Calculated properties

[DFT (PBE)] SiGe3N4O2 in P1, No. 1, +1.6% [010] uniaxial strain, lateral dimensions fixed: calculated smallest direct gap = 2.941 eV
[HSE06@PBE] Mg3Cd3S5Se in P3m1, No. 156, at the lattice parameters of Mg3Zn3S5Se: calculated smallest direct gap = 2.324 eV
[HSE06@PBE] β-Si3N4 in P63/m, -2% biaxial strain in the (10-10) plane: calculated smallest direct gap = 6.238 eV [measured: unstrained Si3N4 (cubic spinel, Fd-3m): band gap = 4.8 eV (powder, soft X-ray absorption and emission spectroscopy)]
[HSE06@PBE] Mg3P2 in Pn-3m, No. 224, biaxially strained by +1.5% in the (111) plane, cell otherwise fixed: calculated smallest direct gap = 1.844 eV [measured: unstrained Mg3P2 (Ia-3): band gap = 1.6 eV (approximate value)]